We ran hybrid DFT (HSE06) on Ca4Pb6As6O24BrCl [P-3] and found that its formation energy is -1.77 eV/atom.
When Ir3Zn [I4/mmm] is calculated with vdW-DF3-opt2, the density of states within about 0.2 eV of the Fermi level is 0.556 states/eV per atom and the mean Fermi velocity is 4.674 10⁵ m/s.
When the (100) surface of Pb3S2Se [Immm] (8.4 Å film) is calculated with DFT (PBEsol), the surface energy is 0.36 J/m2.
When a (0001) film of TaRh3 (about 11 Å thick, with Co for the outermost Rh) is calculated with DFT (r2SCAN), the density of states within about 0.2 eV of the Fermi level is 0.671 states/eV per atom, the spin polarisation near the Fermi level is -54.94 % and the largest spin moment on one atom is 1.762 μB.
We ran MACE-MPA-0 (machine-learned potential) on LiO [Pnma] and found that its volume is 8.8 Å³/atom. When LiO (P63/mmc) is measured, the volume is 8.37 Å³/atom (diffraction).
When Sc3Au2Cu(101) surface [P4/mmm] (6.3 Å film) is calculated with DFT (PBEsol), the density of states within about 0.2 eV of the Fermi level is 0.952 states/eV per atom.
We ran r2SCAN+D3(BJ) on a vanadium atom occupying a Ti lattice site (site 1 of 3) in Ti5Sn2 [C2/m] (1 in 20) and found that its substitution energy is -0.17 eV.
When the (110) surface of cubic BaF2 [Fm-3m] (4.3 Å film) is calculated with hybrid DFT (HSE06), the computed smallest direct gap is 7.567 eV. In the lab, bulk BaF2 (fluorite, Fm-3m) shows a smallest direct gap of 11.0 eV (single crystal, Γ15-Γ1 interband transition, above exciton peak, reflection spectra).
When La2NiGeO6 [C2/m] is calculated with DFT (PBEsol) (remark: not the ground state), the computed widest gap near the Fermi level is 0.754 eV and the computed gap between filled and empty levels is 0.754 eV.
We ran hybrid DFT (HSE06) on a (11-20) surface slab of IrCo2Ni (about 8 Å thick, with Pt for the outermost Co) and found that its computed band gap is 0.00 eV.
We ran hybrid DFT (HSE06) on neutral V_Ir (site 2 of 3) in La2Ir4CuSi3 [P-4m2] (30-atom cell) and found that its density of states within about 0.4 eV of the Fermi level is 0.390 states/eV per atom.
When CoPt3 [I4/mmm] is calculated with DFT (r2SCAN), the volume is 14.5 Å³/atom. When CoPt3 (Pm-3m) is measured, the volume is 14.06 Å³/atom (diffraction).
When Sr2CdO3(10-10) surface [P-3m1] (12.3 Å film) is calculated with hybrid DFT (HSE06), the electron affinity is 2.04 eV.
When FeCo6Ni5 [Immm] is calculated with MEAM (force field), the shear modulus (Hill average) is 91.46 GPa, the Young's modulus (Hill average) is 239.1 GPa, the Poisson's ratio (Hill average) is 0.307, the longitudinal speed of sound in a polycrystal is 6.128 km/s, the transverse speed of sound in a polycrystal is 3.231 km/s and the elastic Debye temperature is 482.1 K.
We ran rVV10 on Ga6Te3Se2S [Cm] and found that its computed widest gap near the Fermi level is 0.208 eV and its computed gap between filled and empty levels is 0.208 eV.
When CoCuIn2 [P6/mmm] is calculated with DFT (PBEsol), the density of states within about 0.4 eV of the Fermi level is 0.710 states/eV per atom, the spin polarisation near the Fermi level is -51.00 % and the largest spin moment on one atom is 1.037 μB.